DFT results

ordered PbGe0.25Sn0.75 (space group No. 38), -2.4% (010) biaxial strain; r2SCAN+SOC; calculated band gap Eg 0.00 eV
Ag3 Y2 Zr1 (space group No. 164), fixed Y2ZrRh3 cell; PBEsol; DOS near EF (about ±0.2 eV) 1.010 states/eV per atom; ħω_p (directional average) 4.874 eV; intraband plasma frequency ωp (E ∥ ab) 4.931 eV; unscreened plasma frequency along c 4.759 eV; direction-averaged resistivity scaling figure of merit (ρ0λ) 8.722 10⁻¹⁶ Ω m²; resistivity–mean free path product in the basal plane 8.667 10⁻¹⁶ Ω m²
ordered GaP0.8As0.2 (space group No. 119); r2SCAN; calculated band gap Eg 1.74 eV; vs measured: GaP0.8As0.2 (alloy, F-43m): band gap 2.2 eV (300 K)
hexagonal palladium monotelluride, +0.5% (0001) biaxial strain; PET-OMat-S (machine-learned potential) (remark: without LO-TO splitting); highest Γ-point phonon frequency 173 cm^-1
Cu4 Nb1 Ru1 (space group No. 216); r2SCAN; volumetric mass density 9.834 g/cm³; average nearest-neighbour interatomic distance 2.506 Å; a 6.714 Å; average distance from the Ru site to its 16 nearest neighbors 2.814 Å
B1 Be2 F2 O3 Rb1 (space group No. 155); PET-OMAD-S (machine-learned potential); V/N 12.6 Å^3/atom; vs measured: volume 12.53 Å³/atom (293 K, diffraction)
Ag1 As1 In2 Se2 (space group No. 119); MS0; formation energy per atom -0.36 eV per atom
Ir2 Sn1 Y1 (space group No. 139); PBEsol; K0 177 GPa
magnesium hexafluorotitanate (space group No. 225); HSE06; V/N 14.3 Å^3/atom
Ag1 Cs1 Li2 S4 Sn2 (space group No. 8); MACE-MPA-0 (machine-learned potential); V/N 32.6 Å^3/atom
Pt2AuCu (space group P4/mmm); r2SCAN; resistivity–mean free path product in the basal plane 6.841 10⁻¹⁶ Ω m²; bulk resistivity × MFP, c direction 10.67 10⁻¹⁶ Ω m²
V2WRu (space group Fm-3m), at 3 GPa; LDA (remark: without LO-TO splitting); highest Γ-point phonon frequency 272 cm^-1
ZrTi2Pd3Si3 (space group P3m1); r2SCAN; effective mass of electrons 1.00 mₑ
zinc sulphide (space group No. 180); evGW@r2SCAN; calculated band gap Eg 3.01 eV; vs measured: ZnS (phase not stated): band gap 3.66 eV (direct, bulk)
MnIn (space group P4/mmm); HSE06; V/N 20.4 Å^3/atom
ordered HgSe0.75Te0.25 (space group No. 8); PBEsol; V/N 30.2 Å^3/atom